Simulation summary

PBEsol run on NbNaN₂ (R3̄m), +3% equibiaxial strain in (0001) finished: energy relative to the unstrained cell = 29.19 meV/atom, mean in-plane stress, positive in tension = 12.78 GPa
PBEsol run on ferroelectric NaNO₂, ε_biax = -3.6% in the (100) plane, all other strains zero finished: calculated smallest direct gap = 2.592 eV [expt.: unstrained NaNO2 (Imm2): optical gap 3.22 eV (77 K, optical absorption onset)]
PBEsol run on Al₂GaScN₄ (Pm), uniaxially strained by +0.75% along [010] (remark: without LO-TO splitting) finished: highest zone-center phonon = 737 cm-1
PBEsol run on monoclinic NbAlO₄, uniaxially strained by +0.5% along [001] finished: longest distance from O to its first shell of neighbours = 2.185 Å, mean transverse strain = -0.145 %